DFT results

compound  space group  system  functional  result  experiment
CsCaI3  Cmcm, #63  in the unit cell of CsPbI3  evGW@r²SCAN  calculated lowest direct band-gap energy E_dir 6.817 eV  -
Sc4NiPt2Au  R-3m  -  PET-OMat-S (machine-learned potential)  bulk modulus K 116 GPa  -
Ti5W  Amm2, #38  -  PET-OMat-S (machine-learned potential)  modulus of rigidity (Hill average) 31.59 GPa; VRH Young's modulus 87.11 GPa; ν_H 0.379; polycrystalline longitudinal sound velocity 4.841 km s⁻¹; polycrystalline transverse sound velocity 2.140 km s⁻¹; Θ_D (elastic) 279.8 K  -
LuMnRuGe2  I-4m2, #119  -  MACE-MPA-0 (machine-learned potential)  lowest zone-center optical phonon frequency (negative if imaginary) 41.96 cm^-1  -
Sr2HfSe4  I4/mmm, #139  in the unit cell of Ba2HfSe4  HSE06  calculated lowest direct band-gap energy E_dir 1.424 eV  -
La2NiO4  I4/mmm, #139  (001) in-plane biaxial strain of +2%  revTPSS  calculated band-gap energy 0.00 eV  unstrained La2NiO4 (K2NiF4 type, I4/mmm): band gap 4.0 eV
RuIr8  I4/mmm  +1.5% uniaxial strain along [100]  PBEsol  volume 14.1 Å³/atom  -
SrIrPdO6  P312  -  vdW-DF-cx  calculated band-gap energy 0.00 eV  -
Ga4P2AsSb  P3m1, #156  (0001) in-plane biaxial strain of -1.5%  GFN1-xTB (tight binding)  E_strained − E_unstrained 4.803 meV atom⁻¹; average of the two in-plane principal stresses (tension taken as positive) -2.155 GPa  -
wurtzite HgTe  -  -  r²SCAN  heat of formation -0.19 eV per atom  HgTe (F-43m): formation enthalpy -7.6 kcal/mol (298 K)
TiAlO3  R3m, #160  -  RPA@r²SCAN  heat of formation -2.77 eV per atom  -
Ca2MgZnN  P4/mmm  -  LDA  near-Fermi-level density of states (DOS, window half-width ≈ 0.2 eV) 0.559 states/eV per atom; modulus of rigidity (Hill average) 44.53 GPa; VRH Young's modulus 109.8 GPa; second-order elastic constant C11 133.8 GPa; second-order elastic constant C12 28.40 GPa; second-order elastic constant C13 40.51 GPa  -
HfNiGa2  Cmcm, #63  -  r²SCAN+rVV10  near-Fermi-level density of states (DOS, window half-width ≈ 0.2 eV) 0.422 states/eV per atom  -
Li8SnGeO8  Amm2, #38  applied [010]–[001] shear of +3%  PBEsol  E_onset (α = 10 μm⁻¹) 3.922 eV; R(589 nm) 9.556 %; real part of the complex refractive index at 589 nm 1.895; Im(ñ) at 589 nm 0.000; real part of the complex refractive index at 193 nm 2.142; Im(ñ) at 193 nm 0.493  -
Pb2MgSn2S5  R-3m, #166  -  HSE06  ρ 5.789 g/cm3; average distance from each atom to its closest neighbor 2.855 Å; a 4.067 Å; c 50.25 Å; average of the 6 shortest interatomic distances from the Mg site 2.717 Å  -
CdS  R-3m, #166  -  HSE06+D3  calculated band-gap energy 2.04 eV  CdS (P63mc): band gap 2.42 eV